Calculated properties

Task: estimate the DFT-r2SCAN result for the (001) surface of BaBeGeO4 [P21/c].
Answer: surface energy 0.9 J/m²

Task: estimate the r2SCAN+U+rVV10 result for CuSb₆O₈(SO₄)₂ [P1̄].
Answer: bulk modulus 45 GPa

Q: What does a learned potential, on slabs that it relaxed and DFT didn't give for InGaBi₂ intermetallic [I4̄2d] (face: (0 0 1))?
A: The mean surface energy of the equilibrium shape, from slabs that a learned potential relaxed and DFT didn't is 0.47 J/m², the share of the equilibrium shape on its main form of face, from slabs that a learned potential relaxed and DFT didn't is 38 %, the flatness of the equilibrium shape, from slabs that a learned potential relaxed and DFT didn't is 1.01, the elongation of the equilibrium shape, from slabs that a learned potential relaxed and DFT didn't is 1, the sphericity of the equilibrium shape, from slabs that a learned potential relaxed and DFT didn't is 0.96 and the share of the equilibrium shape on {001}, from slabs that a learned potential relaxed and DFT didn't is 0.00 %.

Q: What does DFT-HSE06 give for tin silicide (SnSi₉) [P1̄]?
A: The calculated band gap is 1.1 eV.

Task: estimate the r2SCANh result for lutetium silver tantalum oxide (Lu₁₁AgTa₄O₂₈) [P1] (no spin).
Answer: formation energy -3.4 eV per atom

Experimentally, Ag2MoO4 (Fd-3m) has an optical gap of 3.38 eV (the highest of five samples, the lowest being 3.30 eV, at an unstated temperature, by diffuse reflectance, on a powder).
Q: What does DFT-HSE06 give for Ag2MoO4 [Fd-3m]?
A: The calculated band gap is 3.6 eV.

Task: estimate the r2SCAN+rVV10 result for Sr₈B₇O₂N₁₁S₄ [C2].
Answer: density 3.42 g/cm³, energy above competing phases 76 meV/atom and cohesive energy 5.76 eV/atom

Q: What does DFT-HSE06 give for CsAlSi₃As₄ [P2]?
A: The calculated least direct gap is 1.75 eV and the calculated band gap with spin-orbit coupling is 1.69 eV.

Task: estimate the DFT-r2SCAN result for Ti₃BeGe₄Sb₂ [P4/nmm].
Answer: density 6.76 g/cm³, energy above competing phases 20 meV/atom, cohesive energy 4.24 eV/atom and states at Fermi level 0.32 per eV per atom

Q: What does DFT-r2SCAN give for a Vac_Pt⁰ center in Pt₈Al intermetallic [I4/mmm] (Pt-rich)?
A: The formation energy is 0.7 eV.

Task: estimate the DFT-r2SCAN result for the (010) face of zirconium tin carbide (Zr₆Sn₂C) [P2₁/c].
Answer: surface energy 1.7 J/m²

Task: estimate the DFT-r2SCAN result for PbNd₆Ge₂S₁₄ [P3].
Answer: formation energy -1.7 eV per atom

Q: What does DFT-r2SCAN give for NaSrPaZrO₆ [R3]?
A: The net magnetic moment is 0.0 μB per atom.

Task: estimate the DFT-r2SCAN result for the (112̄0) face of Pd₃Cu₃Zn₂Al₄ intermetallic [P3̄m1].
Answer: surface energy 1.3 J/m²

Q: What does DFT-PBEsol give for Na₂In₃Sn₂B₄N₄ [P6̄m2]?
A: The density is 4.06 g/cm³, the energy above competing phases is 109 meV/atom and the states at Fermi level is 0.20 per eV per atom.

Q: What does DFT-HSE06 give for rubidium copper tantalum telluride (RbCu₂TaTe₄) [Ama2]?
A: The calculated least direct gap is 1.79 eV and the calculated band gap with spin-orbit coupling is 1.71 eV.

Task: estimate the r2SCAN+rVV10 result for the (111) face of Pt₉Ge₂As₆ [Fm3̄m].
Answer: work function 4.7 eV

Q: What does DFT-r2SCAN give for Y₇As₃Se₆ [R3̄]?
A: The bulk modulus is 54 GPa.

Q: What does r2SCAN+rVV10 give for tolovkite (IrSbS) [P2₁3]?
A: The bulk modulus is 158 GPa.

Task: estimate the DFT-r2SCAN result for AgScS2 [I-42d].
Answer: formation energy -1.3 eV per atom

Task: estimate the r2SCAN+rVV10 result for HgSn13Se26 [P-1].
Answer: formation energy -0.4 eV per atom

Task: estimate the r2SCAN+U result for CdMnTeO6 [P312].
Answer: density 6.05 g/cm³ and energy above competing phases -58 meV/atom

Q: What does DFT-r2SCAN give for Hf4Zr8C8S5 [R3m]?
A: The resistivity times mean free path is 33.9 10⁻¹⁶ Ω m², the resistivity times mean free path, along the best axis is 22.9 10⁻¹⁶ Ω m², the resistivity times mean free path, along the worst axis is 798.3 10⁻¹⁶ Ω m² and the spin polarisation of the current, negative for the minority spin is 0.00 %.

Task: estimate the DFT-r2SCAN result for the (011) face of tantalum niobium gold nitride (TaNbAuN) [Cmcm].
Answer: surface energy 2.0 J/m²

Task: estimate the r2SCAN+rVV10 result for hafnium antimonide (HfSb₂) [C2/m].
Answer: net magnetic moment 0.0 μB per atom

As measured, MgSe (zincblende, F-43m) has a band gap of 4.0 eV.
Task: estimate the DFT-HSE06 result for wurtzite MgSe [P63mc].
Answer: calculated band gap 3.6 eV

Q: What does DFT-r2SCAN give for scandium nickel phosphide (ScNi₂P₂) [Pnma]?
A: The net magnetic moment is 0.0 μB per atom.

Q: What does DFT-r2SCAN give for Ti5Au4 [I4/mmm]?
A: The shear modulus is 61 GPa and the Young's modulus is 160 GPa.

Task: estimate the DFT-r2SCAN result for barium molybdenum oxide (Ba₂MoO₅) [Pnma].
Answer: bulk modulus 85 GPa

Q: What does DFT-r2SCAN give for the (111) face of titanium aluminum oxide (Ti₆Al₂O) [Fm3̄m]?
A: The work function is 4.4 eV.

Task: estimate the a calculation of effective masses (r2SCAN on HSE06's structure, without spin-orbit coupling) result for In₂(CN₂)₃ [R3̄c].
Answer: holes' distance to the next band at their edge 0.11 eV

Q: What does DFT-r2SCAN give for strontium cobalt tantalum oxide (Sr₂CoTaO₆) [Fm3̄m]?
A: The formation energy is -2.8 eV per atom.